spinel manganese chromite, point defect V$_\text{O}^{×}$, O-rich by r2SCAN+U → formation energy 5.7 eV
TlBS2 (space group R-3m) by DFT (r2SCAN) → electrons' distance to the next band at their edge 0.40 eV, holes' least distance to the next band, among the states near their edge 0.00 eV, hole mass in the lightest direction 2.11 mₑ, hole mass in the heaviest direction 3.54 mₑ, distance from the holes' edge to the other spin's 0.00 eV, holes' distance to the next band at their edge 0.17 eV
orthorhombic Sc$_4$O (space group Cmce), (010) surface plane by DFT (r2SCAN) → work function 3.5 eV
hexagonal MoNi$_5$ (space group P-62m) by DFT (r2SCAN) → shear modulus 79 GPa, Young's modulus 213 GPa
orthorhombic Rb$_2$Te$_3$ (space group Pnma), (201) surface plane by the study of adsorption in HSE06+D4 (starting from r2SCAN+rVV10's structures) → adsorption energy of CO by HSE06+D4 -0.21 eV
orthorhombic Sb$_2$Se$_2$S (space group Pnma) by hybrid DFT (HSE06) → computed least direct gap 1.49 eV, computed band gap with spin-orbit coupling 1.31 eV [lab value: Sb2Se2S (alloy, Pnma): band gap 1.25 eV (nanostructure, optical absorption)]
trigonal Na$_6$Sr$_{18}$MgRu$_5$O$_{36}$ (space group P-3) by hybrid DFT (HSE06) → computed band gap 0.0 eV
orthorhombic nickel orthovanadate (space group Cmce) by DFT (r2SCAN) → bulk modulus 146 GPa [lab value: bulk modulus 139 GPa (orthorhombic, kagome staircase, 298 K, third-order Birch-Murnaghan fit, hydrostatic data to 7.6 GPa, high-pressure powder XRD)]
Cu3(AsO4)2 (space group P-1) by DFT (r2SCAN) → largest atomic moment 0.69 μB, magnetisation 0.00 T, lead of parallel spins over the best other order -21 meV per magnetic atom
Ba4CdSn11O16 (space group Pm) by r2SCANh → volume 20 Å³/atom
rhombohedral CdGa$_4$Sb$_4$Se (space group R3m), (11-20) surface plane by r2SCAN+rVV10 → surface energy 0.6 J/m2
2H-silicon carbide, point defect Fe$_\text{Si}$ by r2SCAN, against HSE06's band edges → defect's donor level, below the conduction-band bottom 2.33 eV, defect's acceptor level, above the valence-band top 1.32 eV, defect's deepest level, from the nearer band edge 1.32 eV